* Rh5Ge3 (space group No. 55), (041) face: r2SCAN surface energy σ 1.61 J m-2
* Sc5Ge3 (space group No. 193), (11-22) face: r²SCAN+rVV10 electron work function 3.58 eV
* ScGeSi (space group No. 63): r2SCAN volume 17.7 Å^3/atom
* spinel LiTi2O4, neutral Vac_O, μ_O at the O-rich limit: r2SCAN ΔE_f 6.32 eV
* Zr5P2Te4 (space group No. 166): r²SCAN+rVV10 ΔE_f -1.28 eV per atom
* Ta2V3Si (space group No. 194), (11-20) face: r2SCAN surface energy σ 2.66 J m-2
* Zr8N5 (space group No. 12), (20-1) face: r2SCAN surface energy σ 2.12 J m-2
* Ca11Pb(O2)6F12 (space group No. 1): r2SCAN volume 13.4 Å^3/atom
* Na2Cr2O7 (space group No. 2): r2SCAN density 2.85 g/cm3, formation energy with respect to competing phases -13 meV per atom, cohesive energy per atom 4.58 eV per atom [observed: density 2.52 g/cm³ (286 K), cohesive energy 4730.6 kJ/mol, or 4.4572 eV per atom (enthalpy of atomisation at 298 K)]
* ErBiO3 (space group No. 161): HSE06 volume 16.0 Å^3/atom
* In3AsTe3 (space group No. 8): HSEsol ΔE_f -0.38 eV per atom
* ordered Hf0.25Zr0.75 (space group No. 191), slab: large: RPBE (remark: −1.03 eV on another face) ΔE_H (RPBE) -0.72 eV
* Cu3Ir4O12 (space group No. 204), (310) face: r2SCAN (remark: on the second side of (310), with the saddle 0.05 eV below the gas) H2 dissociation barrier starting from the gas-phase molecule at the r2SCAN level 0 eV
* YInO3 (space group P63cm), (21-30) surface: r²SCAN+rVV10 surface energy σ 1.36 J m-2
* CuCdAlTe3 (space group No. 8): HSE06 calculated lowest direct bandgap 1.52 eV
* CaB6 (space group No. 221): PBEsol volume 10.0 Å^3/atom [observed: volume 10.21 Å³/atom (diffraction)]